| Crystal | Space group | System | Functional | Remark | Result | experimental value |
|---|---|---|---|---|---|---|
| cinnabar (mercury(II) sulfide) | - | substitutional molybdenum impurity at the mercury site, 1 in 12 | TASK | doubtful: the moment doesn't fit the electron count, so bands are partly filled on this k-mesh | calculated maximum bandgap in the neighbourhood of the Fermi energy 0.897 eV; calculated energy gap between occupied and unoccupied states 0.000 eV | undoped HgS (α (cinnabar), P3121): band gap = 2.03 eV (298 K, direct) |
| CaSnO3 | R-3 | Ag substituting for Ca, 1 in 8 | r2SCAN | - | calculated maximum bandgap in the neighbourhood of the Fermi energy 2.509 eV; calculated energy gap between occupied and unoccupied states 0.000 eV | undoped CaSnO3 (R-3): band gap = 4.4 eV (powder, optical absorption) |
| ordered In0.5Al0.5P | Cm | substitutional arsenic impurity at the phosphorus site (site 1 of 6), 1 in 18 | r2SCAN | - | calculated maximum bandgap in the neighbourhood of the Fermi energy 1.800 eV; calculated energy gap between occupied and unoccupied states 1.800 eV | In0.5Al0.5P (alloy, F-43m): smallest direct gap = 2.69 eV (film, 5 K) |
| K2TiWN4 | I-4 | - | HSE06 | - | calculated maximum bandgap in the neighbourhood of the Fermi energy 2.970 eV; calculated energy gap between occupied and unoccupied states 2.970 eV | - |
| NaAg2InCl6 | R3 | - | DD-RSH-CAM | - | calculated maximum bandgap in the neighbourhood of the Fermi energy 5.244 eV; calculated energy gap between occupied and unoccupied states 5.244 eV | - |
| Mg5ZnO6 | P4/mmm | Au substituting for Zn, 1 in 4 | optPBE-vdW | - | calculated maximum bandgap in the neighbourhood of the Fermi energy 0.602 eV; calculated energy gap between occupied and unoccupied states 0.000 eV | - |
| orthorhombic perovskite scandium orthoaluminate | - | substitutional selenium impurity at the aluminum site, 1 in 8 | HSE06 | - | calculated maximum bandgap in the neighbourhood of the Fermi energy 1.812 eV; calculated energy gap between occupied and unoccupied states 1.812 eV; total spin moment ms of the cell 1 Bohr magnetons; maximum spin magnetic moment on a single atom 0.316 Bohr magnetons | - |
| ramsdellite-type titanium(IV) oxide | - | substitutional lutetium impurity at the titanium site, 1 in 8 | DSH | - | calculated maximum bandgap in the neighbourhood of the Fermi energy 3.882 eV; calculated energy gap between occupied and unoccupied states 3.882 eV; total spin moment ms of the cell 1 Bohr magnetons; maximum spin magnetic moment on a single atom 0.753 Bohr magnetons | undoped TiO2 (anatase, I41/amd): band gap = 3.2 eV (bulk value) |
| magnesium cadmium mercury telluride (Mg3Cd2HgTe6) | Cm | substitutional zinc impurity at the magnesium site (site 1 of 3), 1 in 9 | LC-ωPBE | - | calculated maximum bandgap in the neighbourhood of the Fermi energy 6.425 eV; calculated energy gap between occupied and unoccupied states 6.425 eV | - |
| potassium lithium tantalum oxide (KLi6TaO6) | R-3m | - | r²SCANh | - | calculated maximum bandgap in the neighbourhood of the Fermi energy 5.907 eV; calculated energy gap between occupied and unoccupied states 5.907 eV | - |
| cesium potassium bromide (CsK2Br3) | P-3m1 | substitutional selenium impurity at the bromine site (next to 6 K), 1 in 12 | vdW-DF-cx | - | calculated maximum bandgap in the neighbourhood of the Fermi energy 3.171 eV; calculated energy gap between occupied and unoccupied states 0.136 eV | - |
| O5PdTe2 | C2/c | substitutional selenium impurity at the tellurium site, 1 in 8 | HSE06 | - | calculated maximum bandgap in the neighbourhood of the Fermi energy 2.754 eV; calculated energy gap between occupied and unoccupied states 2.754 eV | - |
| BaSnO3 (barium metastannate) | R-3 | neutral vacancy on the oxygen sublattice, 40-atom cell | HSE06 | - | calculated maximum bandgap in the neighbourhood of the Fermi energy 2.869 eV; calculated energy gap between occupied and unoccupied states 2.869 eV | BaSnO3 (cubic perovskite, Pm-3m): band gap = 2.99 eV (single crystal, 298 K, indirect, melt-grown, undoped, optical absorption) |
| Rb2Ti6O13 (rubidium hexatitanate) | C2/m | neutral interstitial oxygen, 42-atom cell | r²SCAN+D3(BJ) | - | calculated maximum bandgap in the neighbourhood of the Fermi energy 3.152 eV; calculated energy gap between occupied and unoccupied states 3.152 eV | - |
| 2H-molybdenum(IV) telluride | - | - | LDA | - | calculated maximum bandgap in the neighbourhood of the Fermi energy 0.732 eV; calculated energy gap between occupied and unoccupied states 0.732 eV | band gap = 1.0 eV (indirect, bulk) |
| B3Si | Imma | - | HISS | - | calculated maximum bandgap in the neighbourhood of the Fermi energy 2.514 eV; calculated energy gap between occupied and unoccupied states 2.514 eV | band gap = 2.0 eV (diffuse reflectance) |
| chalcopyrite zinc germanium diarsenide | I-42d | - | r²SCAN0 | - | calculated maximum bandgap in the neighbourhood of the Fermi energy 1.981 eV; calculated energy gap between occupied and unoccupied states 1.981 eV | band gap = 1.16 eV (thermal gap, extrapolated to 0 K, conductivity) |
| TiSi2-type Al2Ru | - | substitutional thallium impurity at the aluminum site, 6.25% Tl | GW (G0W0 from r²SCAN) | - | calculated maximum bandgap in the neighbourhood of the Fermi energy 0.879 eV; calculated energy gap between occupied and unoccupied states 0.879 eV | undoped Al2Ru (Fddd): band gap = 0.3 eV (polycrystal, 95% dense, Arrhenius fit of resistivity above 500 K) |
| YC3O6H3 | R3m | neutral vacancy on the carbon sublattice, 26-atom cell | evGW0@r²SCAN | - | calculated maximum bandgap in the neighbourhood of the Fermi energy 4.178 eV; calculated energy gap between occupied and unoccupied states 4.178 eV | - |
| 4H-SnS2 | P63mc | Te substituting for Sn, 1 in 18 | r²SCAN+rVV10 | - | calculated maximum bandgap in the neighbourhood of the Fermi energy 1.111 eV; calculated energy gap between occupied and unoccupied states 1.111 eV | undoped SnS2 (4-layer polytype, P63mc): band gap = 2.22 eV (optical absorption) |
| GeSe6Ti | P-1 | substitutional vanadium impurity at the titanium site, 1 in 4 | HSE06+D3(BJ) | - | calculated maximum bandgap in the neighbourhood of the Fermi energy 0.888 eV; calculated energy gap between occupied and unoccupied states 0.888 eV; total spin moment ms of the cell 1 Bohr magnetons; maximum spin magnetic moment on a single atom 1.246 Bohr magnetons | - |
| zinc aluminate spinel | - | substitutional bismuth impurity at the aluminum site, 1 in 8 | DD-RSH-CAM | - | calculated maximum bandgap in the neighbourhood of the Fermi energy 4.943 eV; calculated energy gap between occupied and unoccupied states 4.943 eV | - |
| cubic barium zirconium oxide | Pm-3m | substitutional bromine impurity at the oxygen site, 1 in 24 | HSE06 | - | calculated maximum bandgap in the neighbourhood of the Fermi energy 3.844 eV; maximum spin magnetic moment on a single atom 0.116 Bohr magnetons | undoped BaZrO3 (cubic perovskite, Pm-3m): band gap = 5.3 eV |
| magnesium vanadium oxide (MgVO3) | Cmcm | - | HSE06 | doubtful | calculated maximum bandgap in the neighbourhood of the Fermi energy 4.027 eV | - |
| ZnTe (zinc telluride) | F-43m | substitutional tungsten impurity at the zinc site, 1 in 16 | vdW-DF-cx | - | calculated maximum bandgap in the neighbourhood of the Fermi energy 1.096 eV; calculated energy gap between occupied and unoccupied states 0.190 eV | undoped ZnTe (F-43m): band gap = 2.26 eV |
| stannite Cu2HgSiTe4 | - | substitutional sulfur impurity at the tellurium site, 1 in 16 | HSE06 | - | calculated maximum bandgap in the neighbourhood of the Fermi energy 0.804 eV; calculated energy gap between occupied and unoccupied states 0.804 eV | - |
| Cl6HfHg3S2 | P2_1/c | substitutional iodine impurity at the chlorine site (site 2 of 3), 1 in 24 | HSE06 | - | calculated maximum bandgap in the neighbourhood of the Fermi energy 3.503 eV; calculated energy gap between occupied and unoccupied states 3.503 eV | - |
| Sr3V2O8 (strontium orthovanadate) | R-3m | substitutional rhodium impurity at the strontium site (10-fold site), 1 in 6 | HSE06 | - | calculated maximum bandgap in the neighbourhood of the Fermi energy 2.603 eV; calculated energy gap between occupied and unoccupied states 2.603 eV; total spin moment ms of the cell 3 Bohr magnetons | undoped Sr3V2O8 (rhombohedral, R-3m): optical gap = 3.85 eV (fundamental absorption boundary, optical absorption) |
| gallium aluminum phosphide (Ga4Al3P7) | I-4m2 | substitutional silicon impurity at the phosphorus site (site 3 of 4), 7.14% Si | r2SCAN | - | calculated maximum bandgap in the neighbourhood of the Fermi energy 1.470 eV; calculated energy gap between occupied and unoccupied states 0.000 eV | - |
| lithium silver chloride (LiAgCl2) | P-4m2 | neutral argon at an interstitial site, 32-atom cell | r2SCAN | - | calculated maximum bandgap in the neighbourhood of the Fermi energy 2.913 eV; calculated energy gap between occupied and unoccupied states 2.913 eV | - |
| GeMg2O8Sn2 | C2/m | - | PBEsol | - | calculated maximum bandgap in the neighbourhood of the Fermi energy 2.182 eV; calculated energy gap between occupied and unoccupied states 2.182 eV | - |
| AsFeHLiO5 | P-1 | - | r²SCAN+rVV10 | not the ground state | calculated maximum bandgap in the neighbourhood of the Fermi energy 1.347 eV; calculated energy gap between occupied and unoccupied states 1.347 eV | - |